{"formula": "PbSiF6 (lead hexafluorosilicate)", "sg": "I-4", "xc": "GGA-PBE", "D_calc [g cm⁻³]": 4.67, "E_coh [eV/atom]": 4.67}
{"formula": "VNBr2", "sg": "C2/m", "case": "orbitals: Br N V", "xc": "r2SCAN+rVV10", "computed ΔE (lowest direct gap − fundamental gap, free-standing 1L) [eV]": 0.05, "monolayer ionization potential [eV]": 6.11, "ΔE_vac across an isolated layer [eV]": 0.00, "computed ΔE_g (free-standing 1L − bulk) [eV]": 0.04, "areal magnetization of an isolated monolayer [μB per nm²]": 0}
{"formula": "ThHf2O6", "sg": "P42/mnm", "xc": "GGA-PBE", "D_calc [g cm⁻³]": 8.85, "signed distance to the hull of all other phases (positive above) [meV atom⁻¹]": 113, "E_coh [eV/atom]": 7.70}
{"formula": "Rb4Co3I12", "sg": "R-3m", "xc": "r2SCAN+U+rVV10", "computed energy gap [eV]": 0.00}
{"formula": "V2Ni3Si", "sg": "R-3m", "xc": "r²SCAN", "magnetic moment per atom [μB per atom]": 0.00}
{"formula": "MgHf2O5", "sg": "Cc", "case": "spin polarization neglected", "xc": "r²SCAN", "ΔH_f [eV/atom]": -3.47}
{"formula": "CsPdCrF6", "sg": "I-4m2", "xc": "GGA-PBE", "cell volume per atom [Å^3/atom]": 20.9}
{"formula": "MnF3 (manganese(III) fluoride)", "sg": "C2/c", "case": "transition: Curie", "xc": "PBE+U linear response", "Weiss constant θ from linear-response J_ij [K]": 222, "spin-wave bandwidth (linear response) [meV]": 57, "spin wave stiffness coefficient calculated by the linear-response method [meV Å²]": 63, "expt.": "Curie-Weiss temperature 8 K"}
{"formula": "TaGeAs", "sg": "I4mm", "xc": "r²SCAN", "B_0 [GPa]": 154}
{"formula": "MnNb2O6", "sg": "P42/mnm", "xc": "r2SCAN+U", "cell volume per atom [Å^3/atom]": 11.8, "expt.": "MnNb2O6 (Pbcn): volume 11.73 Å³/atom (diffraction)"}
{"formula": "Ti2V3ZnSb3", "sg": "P63/mcm", "xc": "GGA-PBE", "D_calc [g cm⁻³]": 7.45, "E_coh [eV/atom]": 4.18, "density of states at the Fermi energy [per eV per atom]": 0.85}
{"formula": "SnNbS2", "sg": "P63/mmc", "xc": "r²SCAN", "ΔH_f [eV/atom]": -0.98}
{"formula": "Ba3FeTe4Br", "sg": "I4/mcm", "xc": "GGA-PBE", "magnetic moment per atom [μB per atom]": 0.00}
{"formula": "Lu2Th2O7", "sg": "Fd-3m", "xc": "r²SCAN", "ΔH_f [eV/atom]": -3.90}
{"formula": "LaYbAlO4", "sg": "I4mm", "xc": "GGA-PBEsol", "non-f band gap (PBEsol, valence from the Hubbard-I limit) [eV]": 2.5}
{"formula": "Na2AuGe", "sg": "P63/mmc", "xc": "r²SCAN", "ΔH_f [eV/atom]": -0.28}
{"formula": "LuAcWO6", "sg": "P21/m", "xc": "the learned potential PET-MAD, at its own relaxed structure and not DFT's", "relaxed volume (MLIP only) [Å^3/atom]": 14.92, "MLIP formation energy of the MLIP-relaxed structure [eV/atom]": -3.249, "energy above hull after MLIP-only relaxation [meV atom⁻¹]": 30}
{"formula": "CsFeS2", "sg": "I-42d", "xc": "r²SCAN", "D_calc [g cm⁻³]": 3.65, "signed distance to the hull of all other phases (positive above) [meV atom⁻¹]": 83, "E_coh [eV/atom]": 3.83, "expt.": "CsFeS2 (Immm): density 3.64 g/cm³ (X-ray density, X-ray diffraction)"}
{"formula": "Cs2CeCl6", "sg": "Fm-3m", "xc": "r2SCAN+U", "computed direct gap E_g^dir [eV]": 1.98}
{"formula": "NiOs2Ir2", "sg": "I4/mmm", "xc": "r²SCAN", "remark": "the magnetic order is undecided", "magnetic moment per atom [μB per atom]": 0.00}
{"formula": "Ba2Cd15Zn2", "sg": "R-3m", "xc": "r²SCAN", "cell volume per atom [Å^3/atom]": 23.7}
{"formula": "TiCoBe4", "sg": "Cmmm", "xc": "r²SCAN", "ΔH_f [eV/atom]": -0.21}
{"formula": "KAlF4 (potassium tetrafluoroaluminate)", "sg": "P4/mbm", "xc": "HSE", "computed energy gap [eV]": 9.66}
{"formula": "TlLuBi2O4I2", "sg": "P4/mmm", "xc": "r2SCAN+rVV10", "computed direct gap E_g^dir [eV]": 2.43}